First-principles data

As$_{2}$Co$_{2}$O$_{7}$ (space group C2/m, no. 12), at 15 GPa / PBEsol+SOC / maximum atom-resolved spin moment 2.565 Bohr magnetons / maximum magnitude of the site-projected orbital moment 0.191 Bohr magnetons
Ca$_{5}$O$_{6}$V (space group C2/m, no. 12), +2% uniaxial strain along [010], other dimensions held / r2SCANh (remark: not the ground state) / maximum atom-resolved spin moment 2.460 Bohr magnetons / strain-induced change in total energy 3.728 meV/atom / applied uniaxial stress (σ > 0 for tension) 4.516 GPa
BiCuK$_{3}$MgO$_{6}$ (space group C2, no. 5) / MS1 / maximum atom-resolved spin moment 0.682 Bohr magnetons
CrRbS$_{2}$ (space group R3m, no. 160) / HSE12 / maximum atom-resolved spin moment 3.068 Bohr magnetons
F$_{6}$NiRh (space group R$\bar{3}$, no. 148), +1.2% biaxial strain in the (0001) plane / sX-LDA / maximum atom-resolved spin moment 1.848 Bohr magnetons
AuF$_{6}$Fe (space group R$\bar{3}$, no. 148), +0.8% biaxial strain in the (10-10) plane / BLYP / maximum atom-resolved spin moment 3.759 Bohr magnetons
CuO$_{6}$V$_{2}$ (space group P$\bar{1}$, no. 2), +1% uniaxial strain along [001], other dimensions held / WC / maximum atom-resolved spin moment 0.552 Bohr magnetons; vs expt.: unstrained CuO6V2 (triclinic, P-1): ordered moment = 0.72 μB (for Cu, 0 K, powder neutron diffraction with NMR extrapolation)
Rb2MnI4 (space group I4/mmm), -2.25% biaxial strain in the (001) plane / M06-SX / maximum atom-resolved spin moment 4.560 Bohr magnetons
Cl$_{3}$Cr (space group R$\bar{3}$c, no. 167) / PBEsol / maximum atom-resolved spin moment 2.603 Bohr magnetons; vs expt.: Cl3Cr (R-3): ordered moment = 2.86 μB (for Cr, at 5.5 K, by neutron diffraction, on a single crystal)
MoSe$_{3}$TeV (space group P3m1, no. 156) / HSE06 / maximum atom-resolved spin moment 1.314 Bohr magnetons
MnF3 (space group R-3c), on the lattice of CoF3 / WC / maximum atom-resolved spin moment 3.651 Bohr magnetons; vs expt.: unstrained MnF3 (monoclinic, C2/c): ordered moment = 4 μB (for Mn, 4.2 K)
Fr2MoOI5 (space group I4mm) / PBEsol+U (remark: not the ground state) / maximum atom-resolved spin moment 1.050 Bohr magnetons
LaNiO$_{4}$ (space group P$\bar{1}$, no. 2), -2% uniaxial strain along [001] / HISS / maximum atom-resolved spin moment 0.892 Bohr magnetons
AuCoNa$_{2}$O$_{4}$ (space group Cm, no. 8), -0.75% biaxial strain in the (100) plane / OFR2 / maximum atom-resolved spin moment 1.558 Bohr magnetons
Ag$_{2}$MnSe$_{4}$Sn (space group I$\bar{4}$2m, no. 121) / r2SCAN+rVV10 / maximum atom-resolved spin moment 4.408 Bohr magnetons
EuFCl (space group P4/nmm) / HSE06 / maximum atom-resolved spin moment 6.879 Bohr magnetons
NiSiO3 (space group R-3), -0.75% uniaxial strain along [0001] / r2SCAN / maximum atom-resolved spin moment 1.679 Bohr magnetons / strain-induced change in total energy 0.522 meV/atom / applied uniaxial stress (σ > 0 for tension) -2.570 GPa
SrFe2S4 (space group I4/m), on the lattice of BaFe2S4 / r2SCAN / maximum atom-resolved spin moment 3.269 Bohr magnetons
Ni$_{2}$O$_{4}$Si (space group Fd$\bar{3}$m, no. 227), +1.5% biaxial strain in the (111) plane / r2SCAN / maximum atom-resolved spin moment 1.685 Bohr magnetons / strain-induced change in total energy 4.925 meV/atom / average of the two in-plane principal stresses (tension taken as positive) 5.581 GPa; vs expt.: unstrained Ni2O4Si (Pnma): ordered moment = 2.03 μB (for Ni, 2 K, neutron powder diffraction)
FeHO$_{2}$ (space group P1, no. 1) / HSE06 / maximum atom-resolved spin moment 4.120 Bohr magnetons; vs expt.: FeHO2 (α (goethite), Pnma): ordered moment = 4 μB (for Fe)
C$_{4}$CrSiTi$_{2}$ (space group P3m1, no. 156) / r2SCAN+rVV10 / maximum atom-resolved spin moment 1.740 Bohr magnetons
CoPt3O6 (space group Cmmm), at 8 GPa / vdW-DF2 (remark: not the ground state) / maximum atom-resolved spin moment 2.571 Bohr magnetons
EuOH (space group R-3m), -3% biaxial strain in the (0001) plane / PBEsol+SOC / maximum atom-resolved spin moment 6.011 Bohr magnetons / maximum magnitude of the site-projected orbital moment 0.833 Bohr magnetons
Cu2CdVS2Se2 (space group Fmm2) / HISS / maximum atom-resolved spin moment 1.135 Bohr magnetons
C$_{2}$MgMnO$_{6}$ (space group R$\bar{3}$, no. 148), -1.5% biaxial strain in the (10-10) plane, other dimensions held / M08-SO / maximum atom-resolved spin moment 4.592 Bohr magnetons
AgBCo$_{2}$O$_{4}$ (space group I$\bar{4}$2m, no. 121) / r2SCAN (remark: not the ground state) / maximum atom-resolved spin moment 2.531 Bohr magnetons
CaMo2O4 (space group I41/amd) / PBEsol+U+SOC / maximum atom-resolved spin moment 2.526 Bohr magnetons / maximum magnitude of the site-projected orbital moment 0.076 Bohr magnetons
orthorhombic CuGeO$_{3}$, +1% biaxial strain in the (001) plane / MGGAC (remark: not the ground state) / maximum atom-resolved spin moment 0.736 Bohr magnetons
Ca$_{2}$FeO$_{3}$ (space group Immm, no. 71), on the lattice of Sr2FeO3 / HSE06 / maximum atom-resolved spin moment 3.551 Bohr magnetons
wolframite-type NiMoO4 (space group P2/c) / r2SCAN+rVV10 (remark: not the ground state) / maximum atom-resolved spin moment 1.669 Bohr magnetons; vs expt.: NiMoO4 (C2/m): ordered moment = 1.45 μB (for Ni, 1.5 K, neutron powder diffraction)
CoMg$_{4}$NiO$_{6}$ (space group C2/m, no. 12) / HSE03 / maximum atom-resolved spin moment 2.687 Bohr magnetons
BaF$_{6}$VZn (space group P312, no. 149) / HSE06 / maximum atom-resolved spin moment 2.451 Bohr magnetons